DFT results

Q: What does r2SCAN give for GaV$_2$B (R3m, #160)?
A: The volume is 12.4 Å^3/atom.

Q: What does AM05 give for Zn$_8$Se$_4$Te$_3$S (R3m, #160) (remark: doubtful: it includes the strain energy of another functional's geometry)?
A: The ΔE$_f$ is -0.46 eV atom⁻¹.

Task: estimate the r2SCAN result for Mn4Ir3PtSn4 (P-43m) (remark: not the ground state).
Answer: volumetric mass density 10.39 g/cc, average nearest-neighbor distance 2.662 Å, lattice parameter a 6.165 Å, mean separation ⟨d⟩ between platinum and its 8 closest neighbors 2.693 Å and mean separation ⟨d⟩ between iridium and its 8 closest neighbors 2.661 Å

Q: What does MS0 give for Ga incorporated on the Zn sublattice (Ga$_{\mathrm{Zn}}$) in ordered Mg$_{0.5}$Zn$_{0.5}$O (P4/nmm, #129) (sublattice concentration 1/8)?
A: The calculated widest band gap in the vicinity of the Fermi level is 1.983 eV and the calculated HOMO-LUMO gap is 0.000 eV.
In experiments on Mg0.5Zn0.5O (alloy, P63mc), the band gap is 4.5 eV (film).

Q: What does r2SCAN give for Cd on a lattice site (Cd$_{\mathrm{Zn}}$) (site 1 of 2) in zinc (R$\bar{3}$m, #166) (Cd doping level: 16.7%)?
A: The mean density of states in a window of roughly ±0.4 eV centred on E$_F$ is 0.250 states/eV per atom.

Task: estimate the r2SCAN result for the (001) surface of PaCl4 (I41/amd) (11.2 Å film).
Answer: ionization potential (IP) 5.02 eV

Task: estimate the r2SCAN result for the Al$_3$Cu$_4$W (110) surface (P4/mmm, #123) (7.8 Å slab).
Answer: average nearest-neighbor distance 2.493 Å, distance between the top and bottom atomic planes of the slab 6.477 Å and shortest nearest-neighbor distance 2.448 Å

Task: estimate the r2SCAN result for Hf$_2$CSb (R$\bar{3}$m, #166).
Answer: mean density of states in a window of roughly ±0.2 eV centred on E$_F$ 0.462 states/eV per atom and average v$_F$ 5.556 10⁵ m/s